When CuGaO2 (I-42d, #122) is calculated with HSE06+D3, the energy of formation is -1.28 eV per atom.
We ran DFT-r2SCAN on Sm2Ni2I (P6_3/mmc, #194) and found that its density is 7.47 g/cm³, its energy above competing phases is 12 meV/atom and its states at Fermi level is 0.85 per eV per atom.
We ran DFT-HSE06 on In4AlSbAs4 (I-4, #82) and found that its net moment is 0.00 μB per atom.
We ran DFT-r2SCAN on the (101) face of Cu4S3 (P2_12_12, #18) and found that its surface energy is 0.47 J/m².
When MnFeAs (F-43m, #216) is calculated with DFT-r2SCAN, the bulk modulus is 92 GPa.
When MgHfPt5 (P4/mmm, #123) is calculated with DFT-r2SCAN, the net moment is 0.00 μB per atom.
When NbSi2 (Ccce, #68) is calculated with DFT-PBEsol, the volume is 14.4 Å³ per atom. Experimentally, NbSi2 (P6222) has a volume of 14.60 Å³/atom (diffraction).
We ran DFT-r2SCAN on Ti4TaC5 (I4/m, #87) and found that its shear modulus is 212 GPa and its Young's modulus is 507 GPa.
We ran DFT-r2SCAN on LiPrO2 (P2_1/c, #14) and found that its volume is 12.7 Å³ per atom.
We ran a learned potential (on structures that it relaxed and DFT didn't) on Ba3Sc2WO9 (P-3m1, #164) (ion: H, by: interstitial, directions: 1) and found that its migration barrier for interstitial H along the easiest path, by a learned potential is 0.36 eV.
When ZrMo3O8 (P3m1, #156) is calculated with DFT-r2SCAN, the volume is 11.6 Å³ per atom.
When Ba2Pt9Si5Sb (C2, #5) is calculated with DFT-PBEsol, the energy of formation is -0.77 eV per atom.
When an interstitial B atom in Y9Rh4Pd23 (P4/mmm, #123) is calculated with DFT-r2SCAN, the binding energy of one added B atom is 2.80 eV, the volume that one added B atom takes up is 7.2 Å³ and the change of the cell's net moment with one B atom added is 3.41 μB.
When ZnSc4N3 (P63/mmc) is calculated with DFT-r2SCAN, the largest atomic moment is 0.04 μB, the magnetisation is 0.03 T and the size of the spin polarisation at Fermi level is 42 %.
When Sr2Mg2Sb2Te (R-3m, #166) is calculated with DFT-HSE06, the calculated band gap is 1.67 eV.
When NiRh3O8 (Fmmm, #69) is calculated with DFT-r2SCAN, the energy of formation is -0.91 eV per atom.